Computed values

ordered Fr3SeI0.5Br0.5 (P-6m2), (0001) in-plane biaxial strain of -2% by DD-r2SCANH → theoretical VBM–CBM gap 3.44 eV
In2Al3As5 (I-4m2), on the lattice of Ga2Al3As5 by HSE06 → theoretical VBM–CBM gap 1.71 eV
YInGa2N4 (I-4) by GW (G0W0 from HSE06) → theoretical VBM–CBM gap 2.56 eV
Hg2ZnSeTe2 (Imm2), at 3 GPa by PBEsol → theoretical VBM–CBM gap 0.00 eV
VNbB8 (C2/m), at 12 gigapascals by LDA → theoretical VBM–CBM gap 0.00 eV
B5N3PAs (Imm2), [001], [100] shear strain component = +2.25% by HSE06 → theoretical VBM–CBM gap 1.20 eV
tetradymite-type Sb2SeTe2 by r2SCAN+rVV10 → theoretical VBM–CBM gap 0.16 eV; vs observed: band gap 0.34 eV (296 K, optical transmission)
TlAgSiSe4 (I-4) by PBEsol → theoretical VBM–CBM gap 0.33 eV
Nb4CuAg (P4mm) by HSEsol → theoretical VBM–CBM gap 0.00 eV
SiTe2 (Ibam), (001) in-plane biaxial strain of -0.75% by HSE06+D3(BJ) → theoretical VBM–CBM gap 0.17 eV
Sn2KCsO3 (C2) by TM → theoretical VBM–CBM gap 1.39 eV
ScAgAl (P-6m2) by HSE06 → theoretical VBM–CBM gap 0.00 eV
ordered In0.25Al0.75P0.5As0.5 (P3m1) by r2SCAN+D3(BJ) → theoretical VBM–CBM gap 1.88 eV
Al2Zn3O6 (R3m) by PBEsol → theoretical VBM–CBM gap 1.65 eV
Ca2MgAsSb (Cmc21) by r2SCAN+rVV10 → theoretical VBM–CBM gap 1.37 eV
Cu3CsS2 (C2/m), cell parameters taken from TlCu3S2 by r2SCAN0 → theoretical VBM–CBM gap 2.73 eV